{"formula": "Mn6Cu2CO", "sg": "P4/mmm", "xc": "GGA-PBE", "volume [Å³ per atom]": 12}
{"formula": "CuPt-ordered Ga2PAs", "sg": "R3m", "case": "+0.75% biaxial strain in the (0001) plane", "xc": "GGA-PBE", "volume [Å³ per atom]": 23}
{"formula": "Sc4AlInN6", "sg": "Pm", "xc": "MACE-MPA-0 (machine-learned potential)", "volume [Å³ per atom]": 11}
{"formula": "Co6PtNi", "sg": "P-6m2", "xc": "MACE-MPA-0 (machine-learned potential)", "volume [Å³ per atom]": 12}
{"formula": "Zr3Se4Te2", "sg": "C2/m", "case": "under an applied pressure of 1.5 GPa", "xc": "PET-OMat-S (machine-learned potential)", "volume [Å³ per atom]": 27}
{"formula": "bismuth sulfide", "sg": "R-3m", "xc": "SevenNet-l3i5+D3(BJ) (machine-learned potential)", "volume [Å³ per atom]": 25, "experiment": "Bi2S3 (Pnma): volume = 24.91 Å³/atom (diffraction)"}
{"formula": "Ta2VC3", "sg": "Immm", "case": "biaxially strained by +2.4% in the (001) plane", "xc": "MACE-MPA-0 (machine-learned potential)", "volume [Å³ per atom]": 11}
{"formula": "GaAl3N4", "sg": "Cc", "xc": "SevenNet-0 (machine-learned potential)", "volume [Å³ per atom]": 11}
{"formula": "2H beta-gallium selenide", "xc": "PBE+D3(BJ)", "volume [Å³ per atom]": 25, "experiment": "volume = 24.24 Å³/atom (diffraction)"}
{"formula": "KNa2Cl3", "sg": "Immm", "case": "under uniaxial strain of +2% in the [100] direction", "xc": "DFT-LDA", "volume [Å³ per atom]": 23}
{"formula": "Na2AgSn", "sg": "P63/mmc", "case": "under uniaxial strain of +0.75% in the [0001] direction", "xc": "PET-MAD-S 1.6 (machine-learned potential)", "volume [Å³ per atom]": 26}
{"formula": "ScGaO3", "sg": "Pnma", "case": "under uniaxial strain of -1.5% in the [001] direction", "xc": "GGA-PBE", "volume [Å³ per atom]": 10}